DFT results

C7H6N4S (space group #2) by r2SCAN+D4 => volume per atom 10.8 Å³ per atom; vs experiment: volume = 11.13 Å³/atom (100 K, diffraction)
Mo2CoAl3 (space group #166) by SevenNet-l3i5 (machine-learned potential) => volume per atom 13.9 Å³ per atom
RhCuF6 (space group #12), C2/m-type order, 100% pairs of dissimilar atoms by rVV10 => volume per atom 12.8 Å³ per atom
Ti2Pt2SiGe (space group #11), P = 8 GPa by HSE => volume per atom 14.5 Å³ per atom
TaNb3N4 (space group #11), P = 12 GPa by GGA-PBEsol (remark: doubtful: the cells may differ in a second way, such as a distortion that only some of them made, so their differences needn't come from the stated change) => volume per atom 10.2 Å³ per atom
InGaS3 (space group #36), (010) biaxial strain, ε = -2.4% by rev-vdW-DF2 => volume per atom 21.9 Å³ per atom
C8H4Cl2N2 (space group #15), P = 4 GPa by r2SCAN+D3(BJ)-ATM => volume per atom 10.0 Å³ per atom; vs experiment: C8H4Cl2N2 (C2/c) at ambient pressure: volume = 12.25 Å³/atom (120 K, diffraction)
Tl3WO3F3 (space group #146), P = 2 GPa by r²SCAN => volume per atom 17.5 Å³ per atom
NpOs2Si2 (space group #139) by MACE-MPA-0 (machine-learned potential) => volume per atom 17.0 Å³ per atom
Pb6S2SeTe3 (space group #47), (001) biaxial strain, ε = -1.5% by r²SCAN => volume per atom 30.9 Å³ per atom
Ga2TeSe (space group #164) by DFT-LDA => volume per atom 26.2 Å³ per atom
Ta5VAu2 (space group #115) by r²SCAN => volume per atom 17.3 Å³ per atom
CsTlIn2ICl3 (space group #8) by PET-MAD-S 1.6 (machine-learned potential) => volume per atom 37.7 Å³ per atom
urea phase I (CH4N2O), P = 1 GPa by rVV10 => volume per atom 8.5 Å³ per atom; vs experiment: CH4N2O (P-421m) at ambient pressure: volume = 9.17 Å³/atom (148 K, diffraction)
YAl2Ga6 (space group P6/mmm) by r²SCAN => volume per atom 18.2 Å³ per atom
Co2Cu4Al (space group #160) by PET-OMat-S (machine-learned potential) => volume per atom 11.9 Å³ per atom
YScAl4N6 (space group Pm), +2.4% uniaxial strain along [001] by GGA-PBEsol => volume per atom 10.1 Å³ per atom
BaIrCu2 (space group #166) by r²SCAN => volume per atom 21.6 Å³ per atom
TaV2Nb2Si10 (space group #139), P = 2.5 GPa by r²SCAN => volume per atom 13.6 Å³ per atom
C6H10N2O4 (space group #72), P = 8 GPa by r2SCAN+D3(BJ) => volume per atom 6.6 Å³ per atom; vs experiment: C6H10N2O4 (Ibam) at ambient pressure: volume = 8.17 Å³/atom (293 K, diffraction)
Zn2Ge (space group #225) by MACE-MPA-0 (machine-learned potential) => volume per atom 18.3 Å³ per atom
Y3IrAl3SnGe (space group #174), uniaxial strain ε = -1.5% along [11-20] by GGA-PBEsol => volume per atom 20.1 Å³ per atom
HgMn6Se7 (space group #119) by MACE-MPA-0 (machine-learned potential) => volume per atom 27.3 Å³ per atom
Sc2MnC2 (space group C2/m) by PET-OMat-S (machine-learned potential) => volume per atom 13.2 Å³ per atom
TiWNiAl5 (space group P2), -1.5% uniaxial strain along [010] by BEEF-vdW => volume per atom 14.7 Å³ per atom
La4Rh4InPb (space group C2/m) by GGA-PBEsol => volume per atom 23.0 Å³ per atom
VCo2Ga (space group Fm-3m) by PET-OMat-S (machine-learned potential) => volume per atom 12.0 Å³ per atom; vs experiment: volume = 12.08 Å³/atom (diffraction)
MnFe8Pt2Pd (space group #38) by r²SCAN (remark: not the ground state) => volume per atom 13.3 Å³ per atom
VCu3 (space group #194) by SevenNet-l3i5 (machine-learned potential) => volume per atom 12.5 Å³ per atom
C4O2Se4 (space group #14), P = 1.5 GPa by r2SCAN+D3(BJ)-ATM => volume per atom 17.4 Å³ per atom
Nb2V2CN3 (space group #65) by MACE-MPA-0 (machine-learned potential) => volume per atom 10.0 Å³ per atom
FePt2Ni (space group #123), (001) biaxial strain, ε = -1.5% by rMS-RPBEl => volume per atom 13.2 Å³ per atom